DFT results

Cu₄TiTe₄ (space group I4̄2m), pressure: 2 GPa / PBEsol (remark: doubtful) / static dielectric constant κ 15
calcium pyrovanadate (space group P1̄), ε_biax = -1% in the (001) plane / PBEsol / calculated electronic band gap 2.9 eV; vs expt.: unstrained Ca2V2O7 (P-1): band gap = 2.67 eV (powder, UV-visible absorption edge)
silicon carbide (space group P3m1), +3% [112̄0] uniaxial strain / PBEsol / lowest ω_opt(Γ) (< 0 if imaginary) 160.4 cm-1
CsPb₂F₅ (space group I4/mmm), -0.8% [100] uniaxial strain / DD-r2SCANH / calculated electronic band gap 6.4 eV
Ba₂LaTaO₆ (space group R3̄), -3% biaxial (0001) strain at constant perpendicular cell length / r2SCAN / energy difference ΔE with respect to the unstrained lattice 31.87 meV atom⁻¹ / average in-plane stress (tensile positive) -11.30 GPa
AlSiO₃ (space group P3̄1m) / PBEsol+D3(BJ) / mean clamped-ion dielectric constant 3.243 / long-wavelength index of refraction (isotropic average) 1.801 / ne − no -0.015
GeSb2S4 (space group R-3m) / DD-RSH-CAM / calculated lowest direct bandgap 0.610 eV
RbRaF₆ (space group Pm3̄), -2% [001] uniaxial strain / r2SCAN / mass per unit volume 5.075 g/cc / average nearest-neighbor distance ⟨dNN⟩ 2.261 angstrom / smallest first-neighbour distance of radium 2.764 angstrom / longest center-to-vertex distance in the Ra coordination polyhedron 2.802 angstrom / mean transverse strain ε_trans 0.686 %
SrPtH4 (space group Immm) / HSE06 / calculated lowest direct bandgap 2.930 eV
zinc-blende gallium nitride (space group F4̄3m), -3% [111] uniaxial strain / HSE06 / calculated lowest direct bandgap 2.959 eV; vs expt.: unstrained GaN (cubic, F-43m): band gap = 3.23 eV (300 K)
Ba₃BeN₂O (space group P4/mmm) / PBEsol / electron effective mass m* 0.50 mₑ
Al₅N₂P₃ (space group R3m) / optB88-vdW / mean atomic volume 16 Å³/atom
Ga₂AlAs₃ (space group C222) / rSCAN (remark: doubtful: it includes the strain energy of another functional's geometry) / formation energy per atom -0.5 eV/atom
TiMo₅ (space group Cmmm) / r2SCAN+SOC / mean atomic volume 16 Å³/atom
CsLiZnO2 (space group I-4m2) / PBEsol+U / mean atomic volume 15 Å³/atom
K3TaS4 (space group I-43m) / r2SCAN / mean atomic volume 29 Å³/atom; vs expt.: K3TaS4 (Pnma): volume = 29.71 Å³/atom (293 K, diffraction)
NaHClBr (space group Cm), +1.5% biaxial strain in the (100) plane / PBEsol (remark: doubtful: two programs disagree under PBEsol; without LO-TO splitting) / highest phonon wavenumber at q = 0 (without LO–TO splitting) 1201 cm-1
PtCu (space group Pm3̄m) / HSE06 / near-Fermi-level density of states (DOS, window half-width ≈ 0.2 eV) 0.590 states/eV per atom / ⟨vF⟩ 5.102 10⁵ m/s
CsZn₄Bi₃ (space group P4/mmm) / r2SCAN / mean atomic volume 30 Å³/atom
InGaSb2 (space group R3m) / r2SCAN+SOC / near-Fermi-level density of states (DOS, window half-width ≈ 0.2 eV) 0.019 states/eV per atom
Ta₂GaC MAX phase (space group P6₃/mmc) / MACE-MPA-0 (machine-learned potential) (remark: without LO-TO splitting) / highest phonon wavenumber at q = 0 (without LO–TO splitting) 550 cm-1
SbAlF₆ (space group R3̄) / PBEsol / electron effective mass m* 0.97 mₑ
NaInZrSe3 (space group P21/m) / r2SCAN / calculated lowest direct bandgap 0.715 eV
In₃GaN₂SbAs (space group Cm) / LDA / near-Fermi-level density of states (DOS, window half-width ≈ 0.4 eV) 0.122 states/eV per atom / In₃GaN₂As₂–In₃GaN₂Sb₂ mixing energy (Cm endmembers as reference) -3.236 meV atom⁻¹